Computed values

## silver hafnium telluride Ag₂HfTe₃ in C2/m, #12
r2SCAN+rVV10 results
elastic constant (C46): 0.8 GPa

## intermetallic Ca₂RhIr₃Ga₄ in P4̄m2, #115
DFT (r2SCAN) results
elastic constant (C11): 172 GPa
elastic constant (C12): 89.9 GPa
elastic constant (C13): 116 GPa
elastic constant (C33): 180 GPa
elastic constant (C44): 32.5 GPa
elastic constant (C66): 39.9 GPa

## strontium copper rhodium oxide Sr₃CuRhO₆ in C2/c, #15
DFT (r2SCAN) results
elastic constant (C44): 56.2 GPa
elastic constant (C55): 75.2 GPa
elastic constant (C66): 49.5 GPa
elastic constant (C15): 8.0 GPa
elastic constant (C25): -5.0 GPa
elastic constant (C35): -7.3 GPa

## YAB (YAl3(BO3)4) in R32
DFT (r2SCAN) results
elastic constant (C11): 418 GPa
elastic constant (C12): 212 GPa
elastic constant (C13): 98.5 GPa
elastic constant (C33): 275 GPa
elastic constant (C44): 75.4 GPa
elastic constant (C14): 25.1 GPa
measured: C11 = 404.7 GPa (295 K, ultrasonic pulse-echo), C12 = 211.4 GPa (295 K, ultrasonic pulse-echo), C13 = 97.5 GPa (295 K, ultrasonic pulse-echo), C33 = 270.9 GPa (295 K, ultrasonic pulse-echo), C44 = 74.9 GPa (295 K, ultrasonic pulse-echo)

## cobalt platinum telluride CoPtTe₄ in P2/m, #10
r2SCAN+rVV10 results
elastic constant (C46): -10.9 GPa

## Mn(BF₄)F in C2/c, #15
r2SCAN+U results
elastic constant (C44): 7.0 GPa
elastic constant (C55): 35.1 GPa
elastic constant (C66): 7.6 GPa
elastic constant (C15): 18.7 GPa
elastic constant (C25): -3.1 GPa
elastic constant (C35): -13.8 GPa

## MgPd2Zn2 in C2/m
DFT (r2SCAN) results
elastic constant (C46): -22.3 GPa

## intermetallic MgMnNi₄ in F4̄3m, #216
DFT (r2SCAN) results
elastic constant (C11): 233 GPa
elastic constant (C12): 110 GPa
elastic constant (C44): 89.9 GPa

## C22H18N4O4 in P-1
r2SCAN+rVV10 results
elastic constant (C45): 5.0 GPa
elastic constant (C46): -1.5 GPa
elastic constant (C56): -1.6 GPa

## Nb2Te in P4/nmm
r2SCAN+rVV10 results
elastic constant (C11): 205 GPa
elastic constant (C12): 85.3 GPa
elastic constant (C13): 27.5 GPa
elastic constant (C33): 73.5 GPa
elastic constant (C44): 16.3 GPa
elastic constant (C66): 73.1 GPa

## ZrCuSiP in P4/nmm, #129
DFT (r2SCAN) results
elastic constant (C11): 290 GPa
elastic constant (C12): 81.7 GPa
elastic constant (C13): 89.3 GPa
elastic constant (C33): 221 GPa
elastic constant (C44): 95.3 GPa
elastic constant (C66): 117 GPa

## palladium antimonide Pd₂₀Sb₇ in R3̄, #148
DFT (r2SCAN) results
elastic constant (C15): 4.0 GPa

## calcium palladium silicide Ca₂Pd₆Si₃ in P6̄2m, #189
DFT (r2SCAN) results
elastic constant (C11): 161 GPa
elastic constant (C12): 84.6 GPa
elastic constant (C13): 92.9 GPa
elastic constant (C33): 169 GPa
elastic constant (C44): 48.8 GPa

## iron(III) vanadate-IV
r2SCAN+U results
remark: elastically unstable
elastic constant (C44): 73.8 GPa
elastic constant (C55): 115 GPa
elastic constant (C66): 5.8 GPa
elastic constant (C15): 4.8 GPa
elastic constant (C25): -17.8 GPa
elastic constant (C35): 13.1 GPa

## intermetallic Sc₄RhIr₂Ga in R3̄m, #166
DFT (r2SCAN) results
elastic constant (C11): 231 GPa
elastic constant (C12): 110 GPa
elastic constant (C13): 95.7 GPa
elastic constant (C33): 241 GPa
elastic constant (C44): 58.3 GPa
elastic constant (C14): -14.4 GPa

## intermetallic Y₂RhZn₂ in C2/c, #15
DFT (r2SCAN) results
elastic constant (C46): 2.8 GPa

## hafnium carbide Hf₂C in Fd3̄m, #227
DFT (r2SCAN) results
elastic constant (C11): 206 GPa
elastic constant (C12): 126 GPa
elastic constant (C44): 122 GPa

## intermetallic ScNiPdAl in F4̄3m, #216
DFT (r2SCAN) results
elastic constant (C11): 192 GPa
elastic constant (C12): 118 GPa
elastic constant (C44): 63.4 GPa

## SrVSbO₆ in P3̄1c, #163
DFT (r2SCAN) results
elastic constant (C11): 231 GPa
elastic constant (C12): 124 GPa
elastic constant (C13): 55.6 GPa
elastic constant (C33): 109 GPa
elastic constant (C44): 39.6 GPa
elastic constant (C15): 20.5 GPa

## Na2IrO3 in C2/m
DFT (r2SCAN) results
elastic constant (C11): 214 GPa
elastic constant (C12): 93.5 GPa
elastic constant (C13): 59.4 GPa
elastic constant (C22): 213 GPa
elastic constant (C23): 58.8 GPa
elastic constant (C33): 149 GPa

## intermetallic Y₃Ag₂Al₄ in C2/m, #12
DFT (r2SCAN) results
elastic constant (C11): 151 GPa
elastic constant (C12): 50.7 GPa
elastic constant (C13): 34.9 GPa
elastic constant (C22): 163 GPa
elastic constant (C23): 48.4 GPa
elastic constant (C33): 141 GPa

## InSbSe in Cm, #8
r2SCAN+rVV10 results
elastic constant (C11): 68.1 GPa
elastic constant (C12): 21.3 GPa
elastic constant (C13): 19.5 GPa
elastic constant (C22): 88.0 GPa
elastic constant (C23): 25.1 GPa
elastic constant (C33): 36.5 GPa

## In3AsS2 in Immm
DFT (r2SCAN) results
elastic constant (C11): 117 GPa
elastic constant (C12): 41.7 GPa
elastic constant (C13): 52.3 GPa
elastic constant (C22): 122 GPa
elastic constant (C23): 35.7 GPa
elastic constant (C33): 103 GPa

## intermetallic YZr₅Al₃ in P6₃/mcm, #193
DFT (r2SCAN) results
elastic constant (C11): 175 GPa
elastic constant (C12): 82.9 GPa
elastic constant (C13): 42.3 GPa
elastic constant (C33): 184 GPa
elastic constant (C44): 60.2 GPa

## intermetallic La₂AlSn in Amm2, #38
DFT (r2SCAN) results
elastic constant (C11): 106 GPa
elastic constant (C12): 36.4 GPa
elastic constant (C13): 25.8 GPa
elastic constant (C22): 85.7 GPa
elastic constant (C23): 36.7 GPa
elastic constant (C33): 109 GPa

## Li₃Pr₂(BO₃)₃ in P2₁/c, #14
DFT (r2SCAN) results
elastic constant (C46): -4.5 GPa

## bismuth gallium selenide BiGaSe₃ in Ama2, #40
r2SCAN+rVV10 results
remark: elastically unstable
elastic constant (C44): -8.8 GPa
elastic constant (C55): 23.9 GPa
elastic constant (C66): -6.9 GPa

## Sr2Mg6Ga3 in P-62m
DFT (r2SCAN) results
elastic constant (C11): 62.5 GPa
elastic constant (C12): 22.3 GPa
elastic constant (C13): 26.4 GPa
elastic constant (C33): 57.7 GPa
elastic constant (C44): 20.5 GPa

## intermetallic BaCuZnGa₂ in I4̄m2, #119
DFT (r2SCAN) results
elastic constant (C11): 110 GPa
elastic constant (C12): 19.9 GPa
elastic constant (C13): 45.8 GPa
elastic constant (C33): 56.6 GPa
elastic constant (C44): 22.5 GPa
elastic constant (C66): 14.3 GPa

## intermetallic V₆PtAu in Pm3̄, #200
DFT (r2SCAN) results
elastic constant (C11): 372 GPa
elastic constant (C12): 88.2 GPa
elastic constant (C44): 79.9 GPa

## double perovskite Sr₂CdTeO₆
DFT (r2SCAN) results
elastic constant (C11): 196 GPa
elastic constant (C12): 98.6 GPa
elastic constant (C13): 99.9 GPa
elastic constant (C22): 182 GPa
elastic constant (C23): 92.4 GPa
elastic constant (C33): 200 GPa

## intermetallic HfZnGa₂ in P4/mmm, #123
DFT (r2SCAN) results
elastic constant (C11): 209 GPa
elastic constant (C12): 64.9 GPa
elastic constant (C13): 67.1 GPa
elastic constant (C33): 227 GPa
elastic constant (C44): 65.8 GPa
elastic constant (C66): 78.6 GPa